MgGeN2 (space group P3m1), +3% uniaxial strain along [0001]
functional: TPSS
strain energy: 5.828 meV atom⁻¹
longitudinal stress in uniaxial tension (+) or compression (−): 7.487 GPa

Sn₂SSe (space group Cm)
functional: DFT (r2SCAN)
remark: doubtful: it includes the strain energy of another functional's geometry
formation energy from the elements: -0.46 eV atom⁻¹

cubic BaZrO3 (space group Pm-3m), +2% biaxial strain in the (111) plane, other dimensions held
functional: GLLB-SC
theoretical direct band gap: 6.054 eV
experiment: unstrained BaZrO3 (cubic perovskite, Pm-3m): smallest direct gap 4.89 eV (UV-visible transmittance)

c-titanium disulphide, biaxial ε∥ = +1.5%, (001) plane
functional: PET-OMAD-S+D3(BJ) (machine-learned potential)
mean atomic volume: 17.6 Å³/atom
experiment: unstrained TiS2 (C2/m): volume 39.12 Å³/atom (diffraction)

Si₇C (space group P3m1), -1.6% [112̄0] uniaxial strain
functional: DFT-PBE
mean atomic volume: 17.7 Å³/atom

Zr₃Cu₄Ge₂ (space group P6̄2m), -1% [11̄00] uniaxial strain
functional: DFT-PBEsol
D(E) averaged from about 0.2 eV below to about 0.2 eV above EF: 0.353 states/eV per atom
strain energy: 0.862 meV atom⁻¹
longitudinal stress in uniaxial tension (+) or compression (−): -1.706 GPa

InLiO (space group P4/mmm)
functional: DFT-PBEsol
D(E) averaged from about 0.4 eV below to about 0.4 eV above EF: 0.166 states/eV per atom

CdSeMoO₆, nanosheet, ε_biax = +0.5% in plane
functional: DFT-PBEsol
strain energy: 0.144 meV atom⁻¹
avg. in-plane σ2D (tension > 0): 0.659 N/m

zinc silicon diarsenide (space group P4/mmm)
functional: DFT (r2SCAN)
D(E) averaged from about 0.2 eV below to about 0.2 eV above EF: 0.415 states/eV per atom

Ta₂Nb₄O₁₅ (space group Cm)
functional: DFT-PBEsol
formation energy from the elements: -2.78 eV atom⁻¹

rutile TaO2 (space group P42/mnm), +0.5% biaxial strain in the (001) plane
functional: PET-MAD-S 1.6 (machine-learned potential)
mean atomic volume: 11.7 Å³/atom
experiment: unstrained TaO2 (I41/a): volume 11.31 Å³/atom (diffraction)

YHF₂ (space group P4/mmm)
functional: DFT (LDA)
hole eff. mass (directional harmonic avg.): 0.718 m0
G_Hill: 26.88 GPa
polycrystalline Young's modulus (Hill): 70.91 GPa
c11: 241.1 GPa
c12: 12.61 GPa

RbSbO₂ (space group C2/c), cell parameters taken from CsSbO₂
functional: HSE06@PBE
theoretical direct band gap: 3.296 eV

InCuOTe (space group Pmm2)
functional: DFT (r2SCAN)
D(E) averaged from about 0.2 eV below to about 0.2 eV above EF: 0.285 states/eV per atom
average vF: 4.097 10⁵ m/s

alpha-gallium(III) fluoride
functional: DFT-PBE
theoretical direct band gap: 4.625 eV
experiment: band gap 9.8 eV

Cd₄SSe₃ (space group Cm), +3% axial strain along [010] at fixed cross-section
functional: DFT (r2SCAN)
theoretical band gap: 1.14 eV

Fe₂PtNi (space group Pmm2)
functional: PET-OMat-S (machine-learned potential)
remark: without LO-TO splitting
highest phonon wavenumber at q = 0 (without LO–TO splitting): 252 cm-1

FeNiBP (space group Pm)
functional: DFT (LDA)
D(E) averaged from about 0.2 eV below to about 0.2 eV above EF: 0.587 states/eV per atom

TiCr₃O₆ (space group R3), -1% [11̄00] uniaxial strain
functional: MACE-MPA-0 (machine-learned potential)
strain energy: 0.561 meV atom⁻¹
longitudinal stress in uniaxial tension (+) or compression (−): -1.696 GPa

rock-salt stannous selenide (space group Fm3̄m)
functional: DFT (LDA)
formation energy from the elements: -0.48 eV atom⁻¹
experiment: SnSe (Pnma): formation enthalpy -88.7 kJ/mol (298.15 K)

ScLuF₆ (space group P2/m)
functional: DFT-PBEsol
bulk modulus: 99 GPa

B11 TiCu
functional: DFT (r2SCAN)
D(E) averaged from about 0.2 eV below to about 0.2 eV above EF: 0.570 states/eV per atom
average vF: 3.831 10⁵ m/s

PrNi2Cu4Tl6 (space group Cmm2)
functional: DFT-PBE
formation energy from the elements: 0.11 eV atom⁻¹

VPtTe₄ (space group P2/m), under 6 GPa
functional: DFT-PBEsol
unit cell dimension a: 5.445 Å
unit cell dimension b: 3.735 Å
c-axis lattice parameter: 6.721 Å
mass density: 9.191 g/cm^3
nearest-neighbor distance averaged over all atoms: 2.646 Å

GeSi₄C₅ (space group Imm2)
functional: PET-MAD-S 1.6 (machine-learned potential)
mean atomic volume: 10.7 Å³/atom

Cd₂SeTe (space group P3m1)
functional: DFT-PBE
mean atomic volume: 33.1 Å³/atom

caesium-I
functional: DFT-PBE
mean atomic volume: 116.6 Å³/atom
experiment: volume 110.45 Å³/atom (5 K, diffraction)

beta-tritin tetranitride
functional: LAK
remark: doubtful
hole eff. mass (directional harmonic avg.): 2.690 m0

SnSi₂CO₈ (space group P4̄m2)
functional: DFT (LDA)
lowest q = 0 optical phonon frequency ν_opt (minus sign if imaginary): -185.9 cm-1

HfTiWN₃ (space group P3m1)
functional: WC
mean atomic volume: 10.3 Å³/atom

6H-carborundum, initial structure: P63mc, variant 2
functional: PW91
remark: doubtful: it includes the strain energy of another functional's geometry
relative energy E_rel vs. the P63mc (form 1) polymorph: -0.08 meV atom⁻¹

zinc-blende InP (space group F-43m)
functional: PET-MAD-S 1.6 (machine-learned potential)
mean atomic volume: 25.7 Å³/atom
experiment: volume 25.27 Å³/atom (diffraction)